DFT results

MoO₆W in No. 26, two-dimensional (2D) nanosheet, layer count 2
functional: LAK
remark: doubtful
ionization potential: 9.22 eV

Co₇Ge₆Hf₄ in No. 229
functional: rSCAN
density of states within about 0.4 eV of the Fermi energy: 0.421 states/eV per atom

AsGa
functional: CHGNet 0.3.0 (machine-learned potential)
compression modulus: 14 GPa
expt.: bulk modulus 75.5 GPa (zincblende, 300 K)

HgZnTe2 in P3m1
functional: PBE
E_f: -0.28 eV/atom

Ag₃PS₄ in No. 31, (100) surface plane, 3.8-Å-thick slab
functional: HSE06@PBE
computed band gap Eg: 2.95 eV
expt.: bulk Ag3PS4 (Pmn21): band gap 2.43 eV (powder, diffuse reflectance)

MgO, (001) surface plane, 17.0-Å-thick slab
functional: SCAN
ionization potential: 5.51 eV
expt.: MgO (Fm-3m): ionisation energy 6.7 eV (MIES)

AlCWZr in No. 187, neutral N in an interstitial position, 32-atom host supercell
functional: PW91
density of states within about 0.4 eV of the Fermi energy: 0.486 states/eV per atom

Mg₄N₈Si₃Sn in No. 156
functional: PBEsol
remark: doubtful: it includes the strain energy of another functional's geometry
enthalpy of mixing ΔH_mix from the P3m1 end members MgSiN₂ and MgSnN₂: -4.544 meV/atom

AsCrP in No. 12, neutral P-on-As antisite defect, 36-atom host supercell
functional: r2SCAN
density of states within about 0.4 eV of the Fermi energy: 0.294 states/eV per atom

Pb₃S₂Se in No. 164, (112̄0) surface plane, 8.4-Å-thick slab
functional: HSE06
computed band gap Eg: 1.85 eV

Ba₂CaO₁₂Sn₄Sr in No. 139
functional: LDA
E_f: -2.58 eV/atom

Al2AsP in P3m1, (11-20) surface, 3.9 Å film
functional: LDA
⟨dNN⟩: 2.325 Å
separation of the film's two opposite outermost atomic planes: 2.515 Å
min. internuclear distance: 2.285 Å

CoAgAl2 in P4/mmm, (110) surface, 8.0 Å film
functional: PET-OMat-S (machine-learned potential)
surface formation energy: 1.33 J m⁻²

4H-SiC in P63mc, (10-10) surface, 5.3 Å film, hydrogen-capped
functional: HSE06
electron affinity χ: 1.54 eV

BeTa₂ in No. 140, (101) surface plane, 7.5-Å-thick slab
functional: PBEsol
surface formation energy: 3.11 J m⁻²

SnSiO4 in C2
functional: PBE
computed band gap Eg: 2.56 eV

Ag in No. 166, (112̄0) surface plane, 8.6-Å-thick slab
functional: LDA (VWN)
density of states within about 0.2 eV of the Fermi energy: 0.343 states/eV per atom

B2 RuSi, neutral Ru monovacancy, 32-atom host supercell
functional: PBEsol
remark: doubtful
density of states within about 0.4 eV of the Fermi energy: 0.217 states/eV per atom

Al₂NbNi in No. 119
functional: PET-OMat-S (machine-learned potential)
lowest ω_opt(Γ) (< 0 if imaginary): 140.4 cm^-1

AlAs₂Ga₃Sb₂ in No. 42
functional: PBE
remark: doubtful
G_Hill: 26.35 GPa
VRH Young's modulus: 67.15 GPa
Poisson's ratio (Voigt–Reuss–Hill average): 0.274
Vickers hardness HV from an empirical formula: 3.979 GPa
vL (polycrystal): 4.171 km/s
S-wave velocity of the polycrystalline material: 2.326 km/s

SiSn in No. 8, (010) surface plane, 6.3 Å slab, dangling bonds saturated with H
functional: PBEsol
slab thickness between the outermost non-H nuclei: 4.345 Å
shortest distance between non-H atoms: 2.341 Å

HgS in No. 154, Sb replacing S, site fraction 1/12
functional: r2SCAN
remark: doubtful: it includes the strain energy of another functional's geometry
substitution energy E_sub: 1.38 eV

Mg₂O₃Zn in No. 10, neutral O monovacancy (site 4 of 4), relative to the pure elements, supercell of 48 atoms
functional: BLYP
defect formation enthalpy ΔHf: 5.55 eV

rocksalt PSc
functional: PBEsol
cell volume per atom: 18.1 A^3/atom
expt.: volume 18.74 Å³/atom (diffraction)

AlB₃N₄ in No. 38
functional: PBEsol
computed band gap Eg: 3.06 eV

PtS₂Se₂Sn in No. 44, Cl replacing S (next to 2 Pt and 1 Sn), doped with 6.25% chlorine
functional: PBE
lattice parameter a: 7.425 Å
cell length b: 7.597 Å
c lattice constant: 10.53 Å
mean dopant–neighbour distance over the 3 closest atoms: 2.666 Å
relative variation of the volume per atom: 0.115 %

Al₁₄NiPt in No. 65
functional: PBE
density of states within about 0.4 eV of the Fermi energy: 0.355 states/eV per atom

WMo in Amm2
functional: PBE
computed band gap Eg: 0.00 eV

Al2BAs3 in P3m1, (11-20) surface, 9.5 Å film
functional: PBEsol
⟨dNN⟩: 2.245 Å
separation of the film's two opposite outermost atomic planes: 8.530 Å
min. internuclear distance: 2.035 Å

CGe₂Si₂Sn in No. 44, (010) surface plane, 5.8-Å-thick slab
functional: PBEsol+D3(BJ)
remark: doubtful: the k-mesh, or the interpolation on it, may be too coarse
density of states within about 0.2 eV of the Fermi energy: 0.364 states/eV per atom

Ga₂Y in No. 191, (112̄0) surface plane, 8.5-Å-thick slab
functional: optB88-vdW
remark: doubtful: it includes the strain energy of another functional's geometry
surface formation energy: 1.29 J m⁻²

TiNb2CN2 in P-3m1, neutral Ti vacancy, 24-atom cell
functional: PBE
mean radial displacement of the defect's first coordination shell (positive outward): 0.085 Å
largest displacement magnitude among host-lattice atoms: 0.095 Å